Compound, Space group, Case, Functional, Remark, Result, expt.
BeCu2, I4/mmm, -, GGA-PBEsol, -, cell volume per atom 10 Å³/atom, -
hexagonal La2YScO6, #187, -, MACE-MPA-0 (machine-learned potential), -, enthalpy of formation -3.4 eV per atom, -
MoTaSe4, P-6m2, -, vdW-DF-C09, -, calculated band-gap energy 0.0 eV, -
cubic Mo3Cu, #223, -, GGA-PBEsol, -, cell volume per atom 14 Å³/atom, -
tetragonal TaNb2Pd3, #123, -, GGA-PBEsol, -, "ab-plane ρ × λ 6.719 10⁻¹⁶ Ω m²; ρλ along the c-axis 7.571 10⁻¹⁶ Ω m²; νH 0.320; speed of sound (longitudinal, polycrystalline) 5.297 km/s; transverse acoustic velocity vT in polycrystalline form 2.725 km/s; elastic Debye temperature θD 362.4 K", -
orthorhombic As2Te2Se, #71, -, DFT-LDA, -, "electronic density of states near the Fermi level (within about 0.2 eV) 0.446 states/eV per atom; Voigt–Reuss–Hill shear modulus 21.66 GPa; modulus of elasticity (Hill average) 57.35 GPa; νH 0.324; speed of sound (longitudinal, polycrystalline) 3.621 km/s; transverse acoustic velocity vT in polycrystalline form 1.848 km/s", -
rhombohedral ordered In0.2Ga0.2Al0.6N, #160, -, GGA-PBEsol, -, calculated band-gap energy 1.1 eV, -
monoclinic MnNb2O6, #12, -, r2SCAN+rVV10, -, directionally averaged hole effective mass (harmonic mean) 1.189 mₑ; largest local magnetic moment (spin contribution) 4.287 μB, -
trigonal SbBP2, #156, -, optB88-vdW, -, enthalpy of formation 0.2 eV per atom, -
Cu2InGaO4, Pnnm, -, DFT-LDA, doubtful, directionally averaged hole effective mass (harmonic mean) 2.757 mₑ, -
tetragonal TiAu2, #139, +2.4% biaxial strain in the (100) plane, LDA (VWN), -, calculated band-gap energy 0.0 eV, -
cubic Ba2InPO6, #225, -, GGA-PBEsol, -, effective mass of electrons 0.18 mₑ, -
monoclinic Ti10CdIn, #12, "-3% uniaxial strain along [100], other dimensions held", r2SCAN+rVV10, -, electronic density of states near the Fermi level (within about 0.4 eV) 1.194 states/eV per atom, -
V5Sn, Cmmm, -, DFT-LDA, doubtful: it includes the strain energy of another functional's geometry, enthalpy of formation 0.0 eV per atom, -
tetragonal Pt2AgAu5, #139, -, r²SCAN, -, enthalpy of formation 0.0 eV per atom, -
MgGeS2, P63mc, on the lattice of MgSnS2, r2SCAN+rVV10, without LO-TO splitting, highest phonon wavenumber at q = 0 (without LO–TO splitting) 365 1/cm, -
tetragonal VAu, #129, at 16 GPa, LDA (VWN), -, calculated band-gap energy 0.0 eV, -
rhombohedral ordered AlAs0.5Sb0.5, #160, +1% uniaxial strain along [11-20], r²SCAN, -, energy relative to the unstrained structure 0.776 meV atom⁻¹; applied uniaxial stress (σ > 0 for tension) 0.953 GPa, -
monoclinic SrN3F, #11, -, HSE06+BSE, -, binding energy Eb of the lowest-energy direct exciton 3.158 eV; lowest bright exciton energy 5.060 eV; n(589 nm) with excitonic effects 1.785, -
Fe3N2, I4/mmm, +0.75% uniaxial strain along [100], r²SCAN, "not the ground state; doubtful: the cells may be in different spin or electronic states, so their differences needn't come from the stated change", electronic density of states near the Fermi level (within about 0.4 eV) 0.718 states/eV per atom; highest phonon frequency at q = 0 for the cell used in the calculation 633.0 1/cm; largest local magnetic moment (spin contribution) 3.033 μB; energy relative to the unstrained structure -7.408 meV atom⁻¹; applied uniaxial stress (σ > 0 for tension) 2.308 GPa, -
TaN, P-62m, -, PET-MAD-S 1.6 (machine-learned potential), -, cell volume per atom 11 Å³/atom, volume = 11.34 Å³/atom (diffraction)
BaTa2O6, C2/m, -, HSE, -, calculated band-gap energy 5.6 eV, BaTa2O6 (orthorhombic): band gap = 4.1 eV
trigonal In6As5N, #157, +1% biaxial strain in the (10-10) plane, r²SCAN, -, energy relative to the unstrained structure 1.856 meV atom⁻¹; average in-plane stress (σxx + σyy)/2 (tensile > 0) 1.184 GPa, -
hexagonal Co2Si, #189, -, GGA-PBEsol, -, cell volume per atom 11 Å³/atom, Co2Si (Pnma): volume = 10.89 Å³/atom (diffraction)